Compound; Symmetry; Functional; Result; experiment
PbB2O3F2; Pc; r2SCAN+rVV10; E_f -2.58 eV per atom; -
Fe3Se4; #12; r2SCAN; "crystallographic density Dx 5.69 g/cm^3; cohesive energy (E_coh) 3.77 eV per atom; total density of states (TDOS) at EF 0.43 per eV per atom"; density 6.52 g/cm³ (monoclinic, pseudo NiAs type, powder, 293 K, X-ray density from cell, neutron diffraction)
KPbP; #160; r2SCAN+rVV10; average volume per atom 30.8 Å³/atom; -
ordered CsBr0.5Cl0.5; #166; r2SCAN; average volume per atom 45.9 Å³/atom; -
LuRhGe; #189; r2SCAN; average volume per atom 17.6 Å³/atom; LuRhGe (Pnma): volume 17.73 Å³/atom (diffraction)
Pt3Sb2Se2; #12; r2SCAN; average volume per atom 21.8 Å³/atom; -
TiMnCoSi; #216; r2SCAN; magnetic moment 0.00 μB per atom; -
perovskite KZnF3; -; r2SCAN; "crystallographic density Dx 4.05 g/cm^3; formation energy with respect to competing phases -30 meV/atom; cohesive energy (E_coh) 3.83 eV per atom"; density 4.024 g/cm³ (cubic perovskite, 295 K, X-ray density)
EuZnSi; P63/mmc; r2SCAN; "modulus of rigidity (G) 48 GPa; Young modulus 114 GPa"; -
Mg5Ag; #166; r2SCAN; average volume per atom 21.4 Å³/atom; -
CrSbS; #198; r2SCAN; E_f -0.48 eV per atom; -
BaFeO2; #63; r2SCAN+U; "maximum local magnetic moment 3.34 μB; magnetization 0.00 T; energy by which FM order is favored over the best competing order -65 meV per magnetic atom"; -